DFT results

Compound & Space group & System & Theory & Remark & WF [eV] & measured \\
\hline
NbTiSi4 & Amm2, no. 38 & (010) slab, film thickness 3.5 Å & DFT-PBEsol & - & 4.70 & - \\
Si5C & Imm2, no. 44 & (100) slab, film thickness 5.3 Å & DFT-PBE & - & 5.10 & - \\
W2Ti & C2/m, no. 12 & (110) slab, film thickness 7.8 Å & r2SCAN+SOC & - & 3.90 & - \\
InSbTe3 & R3m, no. 160 & sheet, 3-layer-thick film & DFT (LDA) & doubtful & 4.56 & - \\
ordered TaPtS3Te0.5Se0.5 & - & sheet & DFT-PBE & doubtful & 5.00 & - \\
WC-type NbN & P-6m2, no. 187 & (11-20) slab, film thickness 5.9 Å & DFT-PBEsol & - & 4.07 & NbN (phase not stated): work function 3.92 eV \\
Au2Ti & I4/mmm, no. 139 & (100) slab, film thickness 8.5 Å & DFT-PBEsol & - & 4.39 & - \\
Co2NiSi6 & P-3m1 & (10-10) surface, 9.8 Å film & DFT-PBE & - & 4.92 & - \\
ordered Zr0.6Ti0.4N & C2/m, no. 12 & (100) slab, film thickness 14.2 Å & DFT-PBEsol & - & 2.94 & - \\
body-centered tetragonal In & - & (001) slab, film thickness 13.6 Å & DFT-PBEsol & - & 4.11 & In (I4/mmm): work function 4.12 eV \\
RuCoSi2 & P21 & (100) surface, 9.1 Å film & DFT-PBEsol & - & 4.48 & - \\
FeCl2 & P4_2/mnm, no. 136 & (100) slab, film thickness 14.9 Å & PW91 & not the ground state & 5.90 & - \\
L11 CuNi & R-3m, no. 166 & (11-20) slab, film thickness 3.7 Å & DFT-PBEsol & - & 4.63 & - \\
PtTiSe2Te2 & Pm, no. 6 & sheet, 2-layer-thick film & r2SCAN+D3(BJ) & doubtful & 5.14 & - \\
TaB & - & (110) film, about 11 Å thick & DFT-PBEsol & - & 4.49 & - \\
TiSi & - & (100) film, ~7 Å thick, outermost Ti replaced by Hf & optB86b-vdW & - & 3.83 & - \\